First-principles data

Within HSEsol, O1-nickel(IV) oxide is found to have a computed direct gap Eg,dir of 2.715 eV. Ti3TaC2 (space group R-3m) was studied in LDA, where its cell volume per atom equals 12.8 Å^3/atom. vanadium monoarsenide (space group I41md) was studied in LDA, where its computed band-gap energy equals 0.00 eV. Experiment gives VAs (Pnma) a band gap of 0 eV (metallic, no gap). Within PBEsol, Ba3Sc2WO9 (space group P-3m1) is found to have a c13 of 84.46 GPa, a c33 of 263.3 GPa, a c44 of 88.19 GPa, a Poisson's ratio (Voigt–Reuss–Hill average) of 0.245, a polycrystalline P-wave velocity of 6.256 km s⁻¹ and a transverse sound velocity vt of the polycrystalline aggregate of 3.637 km s⁻¹. GaB2N2P (space group I-4m2) was studied in r2SCAN, where its computed direct gap Eg,dir equals 1.198 eV. Within PET-MAD-S 1.6+D3(BJ) (machine-learned potential), Fr2TlInCl6 (space group Fm-3m) is found to have a GH of 8.25 GPa, a VRH-averaged elastic modulus E of 22.10 GPa, a c11 of 51.16 GPa, a c12 of 8.74 GPa, a c44 of 3.84 GPa and a Poisson's ratio (Voigt–Reuss–Hill average) of 0.339. BeCd4STe4 (space group Imm2) was studied in MACE-MPA-0 (machine-learned potential), where its highest Γ-point phonon frequency of the simulation cell equals 415.6 cm-1. W8SiGe3 (space group P422) was studied in r2SCAN, where its cell volume per atom equals 15.0 Å^3/atom. Within r²SCAN+SOC, manganese mononitride (space group P-62m) is found to have a magnetic moment of 1.36 μB/atom. Within r²SCAN+D3(BJ), Hf2PtS6 (space group P-3m1) (under uniaxial strain of +2% in the [11-20] direction, other dimensions fixed) is found to have a lowest zone-center optical phonon frequency (negative if imaginary) of 19.98 cm-1. Within MS-PBEl, discandium carbide (space group P-3m1) (biaxially strained by -0.5% in the (0001) plane) is found to have a cell volume per atom of 18.3 Å^3/atom. Within r2SCAN, ScAgSe2 (space group P-421m) is found to have a ρ_calc of 5.884 g/cm^3, an average nearest-neighbor distance of 2.663 angstrom, a lattice parameter a of 6.584 angstrom, a c-axis lattice parameter of 4.046 angstrom and an average distance from the Se site to its 5 nearest neighbors of 2.720 angstrom. In the lab, ScAgSe2 (orthorhombic, AgErSe2 type, P212121) shows a density of 5.33 g/cm³ (X-ray density).